| compound | symmetry | system | method | result | measured |
|---|---|---|---|---|---|
| ZnAs | Pbca, orthorhombic | temperature: 300 | r²SCAN | lattice thermal conductivity in its best direction at 300 K by the Boltzmann equation in r2SCAN 3.63 W/(m K); mean lattice thermal conductivity with one isotope of each element at 300 K by the Boltzmann equation in r2SCAN 3.39 W/(m K); share of the heat-carrying phonons' scattering that is by four-phonon collisions at 300 K by the Boltzmann equation in r2SCAN 8.5 %; free path beyond which half of the heat is carried at 300 K by the Boltzmann equation in r2SCAN 93.2 nm; lattice thermal conductivity along a at 300 K by the Boltzmann equation in r2SCAN 2.90 W/(m K); lattice thermal conductivity along b at 300 K by the Boltzmann equation in r2SCAN 3.63 W/(m K) | thermal conductivity 2 W/(m K) (295 K, total conductivity measured at 2-400 K) |
| TaCu3S4 | P-43m, cubic | temperature: 300 | Boltzmann equation in PET-MAD, on a structure that the potential relaxed and DFT didn't | share of the lattice thermal conductivity that is tunnelling between modes at 300 K by the Boltzmann equation in a learned potential 2.62 %; share of the heat-carrying phonons' scattering that is by four-phonon collisions at 300 K by the Boltzmann equation in a learned potential 14.2 %; free path beyond which half of the heat is carried at 300 K by the Boltzmann equation in a learned potential 69.1 nm; lattice thermal conductivity along a at 300 K by the Boltzmann equation in a learned potential 4.12 W/(m K); lattice thermal conductivity along b at 300 K by the Boltzmann equation in a learned potential 4.12 W/(m K); lattice thermal conductivity along c at 300 K by the Boltzmann equation in a learned potential 4.12 W/(m K) | - |
| CuAu-ordered CuAlSe2 | P-4m2 | carriers: electrons | a thermal average over PBEsol's bands (fitted to HSE06's, with spin-orbit coupling) | electrons' conductivity mass on HSE06's bands 0.182 mₑ | - |
| Al6Ga3Sb5As4 | C2, monoclinic | - | r²SCAN+rVV10 | density 4.55 g/cm³; energy above competing phases 36 meV/atom; cohesive energy 3.57 eV/atom | - |
| Ho3AsSeS | C2/m, monoclinic | - | r²SCAN+rVV10 | width of the clear window above the lowest plasmon 0.10 eV; width of the hyperbolic range of photon energy 0.00 eV; chroma C* 48; lightness L* 46; redness a* 48; yellowness b* -3 | - |
| V2TaO4F2 | P42/mnm, tetragonal | - | r²SCAN | shear modulus 77 GPa; Young's modulus 202 GPa | - |
| Al2HgGe2O6 | P-31m, trigonal | - | HSE06 | calculated least direct gap 3.24 eV; calculated band gap with spin-orbit coupling 2.69 eV; density 4.82 g/cm³; energy above competing phases 36 meV/atom | - |
| Ru3CoSb9Te3 | R-3, rhombohedral | - | r²SCAN | shear modulus 64 GPa; Young's modulus 158 GPa | - |